Compound; Space group; Case; Functional; Volume [Å³/atom]; observed
BiZnPTe; R-3m; -0.5% biaxial strain in the (0001) plane; HSE06+D3; 25.5; -
YInCl6; C2; -; PET-MAD-S 1.6+D3(BJ) (machine-learned potential); 28.3; -
ordered In0.5Al0.5Te; R-3m, No. 166; -; r2SCAN; 28.8; -
Ir4Pt6Ni2CuAu3; P1; at 1.5 GPa; HSE06; 14.5; -
MoSiC2; P-4m2, No. 115; under 7.5 GPa; r2SCAN; 11.4; -
CaMg6La; P-6m2, No. 187; -; PBEsol; 26.5; -
Sn2Si11C; Imm2; -; r2SCAN; 20.3; -
TiNBr; R-3m, No. 166; +0.75% biaxial strain parallel to (0001); LDA; 15.6; unstrained TiNBr (Pmmn): volume = 18.26 Å³/atom (diffraction)
Co3Si; Cmcm, No. 63; -; r2SCAN; 10.5; -
beta-MnO2; -; +1.5% biaxial strain parallel to (001); r2SCAN; 9.4; unstrained MnO2 (P42/mnm): volume = 9.25 Å³/atom (diffraction)
C2H6Hg2O6Se2; C2/c, No. 15; under 6 GPa; r2SCAN+D3(BJ); 10.8; -
C8Br8O2Te2; P-1, No. 2; -; r2SCAN+D3(BJ); 23.5; -